Computed values

According to EAM (force field), CoAg3Al3 [R3m] has a G_VRH of 36.59 GPa, an isotropic Young's modulus in the Voigt–Reuss–Hill (VRH) scheme of 98.84 GPa, a C11 of 179.7 GPa, a C12 of 92.07 GPa, a C13 of 76.92 GPa and a C33 of 150.2 GPa.
At the PET-MAD-S 1.6+D3(BJ) (machine-learned potential) level, Lu3CuSiSe7 [P63] shows a G_VRH of 25.24 GPa, an isotropic Young's modulus in the Voigt–Reuss–Hill (VRH) scheme of 66.23 GPa, a C11 of 109.4 GPa, a C12 of 45.20 GPa, a C13 of 48.79 GPa and a C33 of 57.08 GPa.
According to MACE-MPA-0 (machine-learned potential), W₈Ni [I4/mmm] has a G_VRH of 95.64 GPa, an isotropic Young's modulus in the Voigt–Reuss–Hill (VRH) scheme of 260.1 GPa, a C11 of 384.2 GPa, a C12 of 274.7 GPa, a C13 of 251.2 GPa and a C33 of 462.9 GPa.
According to PET-OMat-S (machine-learned potential), Al₄NiMn₃ [Fmmm] has a G_VRH of 66.71 GPa, an isotropic Young's modulus in the Voigt–Reuss–Hill (VRH) scheme of 168.1 GPa, a maximum phonon frequency at Γ (simulation cell) of 375.8 cm-1, an isotropic Poisson ratio (VRH) of 0.260, a polycrystalline longitudinal elastic wave velocity vl of 6.160 km/s and an isotropic aggregate VS of 3.510 km/s.
At the PET-OMat-S (machine-learned potential) level, Cd2Si2PAs3 [Cm] (P1 order with 50% unlike pairs) shows a G_VRH of 25.99 GPa, an isotropic Young's modulus in the Voigt–Reuss–Hill (VRH) scheme of 67.46 GPa, a maximum phonon frequency at Γ (simulation cell) of 476.7 cm-1, an energy difference ΔE with respect to the C2 ordered configuration of 81.13 meV atom⁻¹, an isotropic Poisson ratio (VRH) of 0.298 and a polycrystalline longitudinal elastic wave velocity vl of 4.447 km/s.
In experiments on HgTe (F-43m), the shear modulus is 14.6 GPa (290 K, Hill average from single-crystal stiffnesses), the Young's modulus is 39.4 GPa (290 K, Hill average from single-crystal stiffnesses), the C11 is 54.8 GPa (zincblende, 290 K), the C12 is 36.76 GPa (single crystal, 290 K, ultrasonic), the C44 is 22.2 GPa and the Poisson's ratio is 0.344 (isotropic average of measured elastic constants). At the MACE-MPA-0 (machine-learned potential) level, HgTe [F-43m] shows a G_VRH of 14.54 GPa, an isotropic Young's modulus in the Voigt–Reuss–Hill (VRH) scheme of 38.69 GPa, a C11 of 49.33 GPa, a C12 of 32.48 GPa, a C44 of 20.94 GPa and an isotropic Poisson ratio (VRH) of 0.331.
According to r2SCAN, CuFeAg₂P₂O₈ [P-4] has a G_VRH of 19.76 GPa, an isotropic Young's modulus in the Voigt–Reuss–Hill (VRH) scheme of 53.48 GPa, a C11 of 160.4 GPa, a C12 of 98.18 GPa, a C13 of 59.98 GPa and a C33 of 40.47 GPa.
At the PET-MAD-S 1.6 (machine-learned potential) level, Hg2NCl [P63/mmc] shows a G_VRH of 10.20 GPa, an isotropic Young's modulus in the Voigt–Reuss–Hill (VRH) scheme of 28.87 GPa, a C11 of 71.77 GPa, a C12 of 50.70 GPa, a C13 of 44.24 GPa and a C33 of 90.82 GPa.
According to PET-MAD-S 1.6 (machine-learned potential), TaW4MoC6 [P3m1] has a G_VRH of 40.54 GPa, an isotropic Young's modulus in the Voigt–Reuss–Hill (VRH) scheme of 115.3 GPa, a C11 of 290.4 GPa, a C12 of 186.2 GPa, a C13 of 242.3 GPa and a C33 of 401.7 GPa.
At the PET-OMat-S (machine-learned potential) level, Cd₅MgSeTe₅ [P3m1] shows a G_VRH of 13.63 GPa, an isotropic Young's modulus in the Voigt–Reuss–Hill (VRH) scheme of 36.27 GPa, a C11 of 57.04 GPa, a C12 of 26.41 GPa, a C13 of 22.90 GPa and a C33 of 62.23 GPa.
At the PET-OMat-S (machine-learned potential) level, Si2CAs4 [Aea2] shows a G_VRH of 8.43 GPa, an isotropic Young's modulus in the Voigt–Reuss–Hill (VRH) scheme of 22.59 GPa, an isotropic Poisson ratio (VRH) of 0.340, a polycrystalline longitudinal elastic wave velocity vl of 3.110 km/s, an isotropic aggregate VS of 1.530 km/s and a Debye characteristic temperature from elastic data of 176.7 K.
According to PET-MAD-S 1.6 (machine-learned potential), BiZnCs [P4/nmm] has a G_VRH of 9.62 GPa, an isotropic Young's modulus in the Voigt–Reuss–Hill (VRH) scheme of 23.86 GPa, a C11 of 34.47 GPa, a C12 of 8.31 GPa, a C13 of 10.08 GPa and a C33 of 17.86 GPa.
According to r2SCAN, Ta₂Ag₂MgBaO₈ [P-3] has a G_VRH of 33.13 GPa, an isotropic Young's modulus in the Voigt–Reuss–Hill (VRH) scheme of 88.54 GPa, a C11 of 148.0 GPa, a C12 of 88.53 GPa and a C13 of 52.53 GPa.
According to MACE-MPA-0 (machine-learned potential), Ni₄PtFeMn₄ [P4mm] has a G_VRH of 41.42 GPa, an isotropic Young's modulus in the Voigt–Reuss–Hill (VRH) scheme of 113.0 GPa, a C11 of 183.0 GPa, a C12 of 100.3 GPa, a C13 of 146.9 GPa and a C33 of 154.6 GPa.
According to Stillinger-Weber (force field), ordered Cd₀.₂₅Hg₀.₇₅S₀.₅Te₀.₂₅Se₀.₂₅ [Imm2] (Imm2 order with 100% unlike pairs) has a G_VRH of 22.20 GPa, an isotropic Young's modulus in the Voigt–Reuss–Hill (VRH) scheme of 58.78 GPa, a maximum phonon frequency at Γ (simulation cell) of 342.2 cm-1, an energy difference ΔE with respect to the Amm2 ordered configuration of -13.12 meV atom⁻¹, an isotropic Poisson ratio (VRH) of 0.324 and a polycrystalline longitudinal elastic wave velocity vl of 3.405 km/s.
According to PET-OMat-S (machine-learned potential), ordered TaIr₆Al₀.₅Ga₀.₅ [I4/mmm] has a G_VRH of 150.5 GPa, an isotropic Young's modulus in the Voigt–Reuss–Hill (VRH) scheme of 384.6 GPa, a C11 of 530.7 GPa, a C12 of 122.0 GPa, a C13 of 220.2 GPa and a C33 of 408.3 GPa.